Computed values

Measurements on Ba2PbO4 (I4/mmm) find a band gap of 1.7 eV (tetragonal, powder). According to r2SCAN+rVV10, Ruddlesden-Popper Ba2PbO4 [I4/mmm] has a theoretical band gap of 1.78 eV.
According to DFT-HSE06, (HI)(I2) [P-1] has a theoretical band gap of 1.73 eV.
At the DFT-r2SCAN level, Pu3Co [Cmcm] shows a theoretical band gap of 0.00 eV.
At the DD-r2SCANH with spin-orbit coupling level, Ag4Bi2O5 [Pnna] shows a theoretical band gap of 3.03 eV.
According to HSE06 with spin-orbit coupling, AgPdO2 [P2/m] has a theoretical band gap of 1.22 eV.
According to DFT-HSE06, K2PO3F [Pnma] has a theoretical band gap of 6.41 eV.
According to DFT-r2SCAN, ScMn2Ga5 [I4/mmm] has a theoretical band gap of 0.00 eV.
At the r2SCAN+rVV10 level, CuZn2InSe4 [I-42m] shows a theoretical band gap of 0.72 eV.
Measurements on GeSe0.5S0.5 (alloy, Pnma) find a band gap of 1.38 eV (polarised absorption and photoreflectance). According to DFT-HSE06, ordered GeSe0.5S0.5 [Pmc2_1] has a theoretical band gap of 1.38 eV.
According to DFT-r2SCAN, Li3MoO4 [Pmmn] has a theoretical band gap of 0.00 eV.
According to DFT-HSE06, ScGa3S6 [R3] has a theoretical band gap of 1.99 eV.
According to DFT-r2SCAN, LuPaO4 [P4/mmm] has a theoretical band gap of 2.55 eV.